Calculated properties

Within r2SCAN+rVV10, a substitutional Al impurity at the Bi site in tetradymite-type Bi₂Se₂Te (1 in 14) is found to have a substitution energy of -0.63 eV.
Experiment gives BiVO4 (I41/amd) a = 7.303, c = 6.584 Å (diffraction). zircon-type BiVO$_{4}$ was studied in r2SCAN, where its a equals 7.304 Å and its unit-cell parameter c equals 6.441 Å.